## C10H4Cl2N4S4 in No. 14
rVV10 results
density ρ: 1.825 g/cm^3
mean nearest-neighbour distance: 1.347 Å
lattice parameter a: 11.77 Å
cell parameter along the b axis: 5.558 Å
lattice parameter c: 10.95 Å
interaxial angle β in the conventional cell: 105.4 °

## MgTiHgGa in No. 47
DFT-PBEsol results
density ρ: 8.166 g/cm^3
mean nearest-neighbour distance: 2.823 Å
lattice parameter a: 3.897 Å
cell parameter along the b axis: 4.086 Å
lattice parameter c: 4.374 Å
average nearest-neighbor distance at the 12-coordinate Hg site: 2.915 Å

## Ti5CoSi2 in No. 115
DFT-r2SCAN results
density ρ: 5.145 g/cm^3
mean nearest-neighbour distance: 2.467 Å
lattice parameter a: 4.845 Å
lattice parameter c: 4.874 Å
average nearest-neighbor distance at the 14-coordinate Ti site: 2.823 Å

## TaTiPt10 in C2/m
DFT-r2SCAN results
density ρ: 19.58 g/cm^3
mean nearest-neighbour distance: 2.726 Å
lattice parameter a: 7.829 Å
cell parameter along the b axis: 8.001 Å
lattice parameter c: 6.217 Å
interaxial angle β in the conventional cell: 108.3 °

## Mg3SnGe5P6 in No. 8
DFT-r2SCAN results
density ρ: 4.243 g/cm^3
mean nearest-neighbour distance: 2.517 Å
lattice parameter a: 6.477 Å
cell parameter along the b axis: 11.21 Å
lattice parameter c: 8.271 Å
interaxial angle β in the conventional cell: 105.1 °

## MnPd2Al4 in R-3m, spins alternating (10-10) planes
DFT-PBEsol results
density ρ: 6.020 g/cm^3
mean nearest-neighbour distance: 2.537 Å

## Rh3Sn4 in No. 166
DFT-r2SCAN results
density ρ: 9.822 g/cm^3
mean nearest-neighbour distance: 2.739 Å
lattice parameter a: 4.553 Å
lattice parameter c: 22.14 Å
average first-shell bond length around the Sn site: 2.920 Å

## VCu3 in P63/mmc
DFT-r2SCAN results
remark: not the ground state
density ρ: 8.095 g/cm^3
mean nearest-neighbour distance: 2.569 Å
lattice parameter a: 5.216 Å
lattice parameter c: 4.207 Å
minimum nearest-neighbour distance for Cu: 2.558 Å

## Ni4CoCu3O8 in No. 166
DFT-PBEsol results
density ρ: 6.320 g/cm^3
mean nearest-neighbour distance: 1.804 Å
lattice parameter a: 5.768 Å
lattice parameter c: 16.75 Å
average nearest-neighbor distance at the 2-coordinate Ni site: 1.759 Å

## YW4Cu3O12 in Im-3
DFT-r2SCAN results
density ρ: 9.220 g/cm^3
mean nearest-neighbour distance: 2.033 Å
lattice parameter a: 7.575 Å
average nearest-neighbor distance at the 6-coordinate W site: 1.981 Å

## NaMnVF6 in No. 149
DFT-r2SCAN results
density ρ: 3.417 g/cm^3
mean nearest-neighbour distance: 2.011 Å
lattice parameter a: 5.398 Å
lattice parameter c: 4.677 Å
average nearest-neighbor distance at the 6-coordinate Na site: 2.316 Å

## Sr6Al2O in No. 225
DFT-r2SCAN results
density ρ: 3.323 g/cm^3
mean nearest-neighbour distance: 2.824 Å
lattice parameter a: 10.60 Å
average nearest-neighbor distance at the 12-coordinate Al site: 3.748 Å

## Hg2Mn2SeTe3 in P3m1
DFT-r2SCAN results
density ρ: 6.228 g/cm^3
mean nearest-neighbour distance: 2.727 Å
lattice parameter a: 4.514 Å
lattice parameter c: 14.70 Å
average nearest-neighbor distance at the 4-coordinate Mn site: 2.753 Å

## ordered In0.625Ga0.375As in No. 25, ordered, space group Pmm2, 54% unlike pairs
DFT-r2SCAN results
density ρ: 5.464 g/cm^3
mean nearest-neighbour distance: 2.533 Å
lattice parameter a: 4.198 Å
cell parameter along the b axis: 8.401 Å
lattice parameter c: 11.91 Å

## CaMgNiGa2 in P4/mmm
DFT-PBEsol results
density ρ: 4.434 g/cm^3
mean nearest-neighbour distance: 2.488 Å
lattice parameter a: 4.571 Å
lattice parameter c: 4.705 Å
average nearest-neighbor distance at the 6-coordinate Ni site: 2.308 Å

## SrGeCl6 in R-3m
DFT-r2SCAN results
density ρ: 2.736 g/cm^3
mean nearest-neighbour distance: 2.391 Å
lattice parameter c: 7.388 Å
average first-shell bond length around the Cl site: 2.305 Å

## BaCrS2O8 in No. 148
DFT-r2SCAN results
density ρ: 4.086 g/cm^3
mean nearest-neighbour distance: 1.652 Å
lattice parameter a: 4.930 Å
lattice parameter c: 22.09 Å
average nearest-neighbor distance at the 6-coordinate Cr site: 2.158 Å

## Ti7Co in No. 229
DFT-r2SCAN results
density ρ: 5.159 g/cm^3
mean nearest-neighbour distance: 2.741 Å
lattice parameter a: 6.330 Å
average nearest-neighbor distance at the 8-coordinate Ti site: 2.741 Å

## NiAu in No. 166
DFT-r2SCAN results
remark: doubtful
density ρ: 14.83 g/cm^3
lattice parameter a: 2.788 Å
average nearest-neighbor distance at the 12-coordinate Ni site: 2.728 Å

## Ga2ScB2N5 in No. 160
DFT-r2SCAN results
density ρ: 4.690 g/cm^3
mean nearest-neighbour distance: 1.730 Å
lattice parameter a: 3.012 Å
lattice parameter c: 37.33 Å
average nearest-neighbor distance at the 4-coordinate Sc site: 2.019 Å

## Cr3Al2C2 in No. 65
DFT-PBEsol results
remark: not the ground state
density ρ: 5.181 g/cm^3
mean nearest-neighbour distance: 2.104 Å
lattice parameter a: 2.751 Å
cell parameter along the b axis: 19.64 Å
lattice parameter c: 2.775 Å
average nearest-neighbor distance at the 2-coordinate C site: 1.960 Å

## Mg2Hg6S5Se3 in No. 156
DFT-r2SCAN results
density ρ: 6.454 g/cm^3
mean nearest-neighbour distance: 2.551 Å
lattice parameter a: 4.225 Å
lattice parameter c: 27.45 Å
average nearest-neighbor distance at the 4-coordinate Hg site: 2.608 Å

## LaCrB4 in No. 65
DFT-r2SCAN results
density ρ: 5.911 g/cm^3
mean nearest-neighbour distance: 1.989 Å
lattice parameter a: 7.739 Å
cell parameter along the b axis: 9.501 Å
lattice parameter c: 3.578 Å
average nearest-neighbor distance at the 14-coordinate La site: 2.842 Å

## 1T-CrTe2 in P-3m1
r2SCAN+rVV10 results
density ρ: 6.518 g/cm^3
mean nearest-neighbour distance: 2.700 Å
lattice parameter a: 3.834 Å
lattice parameter c: 6.148 Å
average nearest-neighbor distance at the 6-coordinate Cr site: 2.700 Å
experimental value: a = 3.788, c = 6.103 Å (powder X-ray diffraction)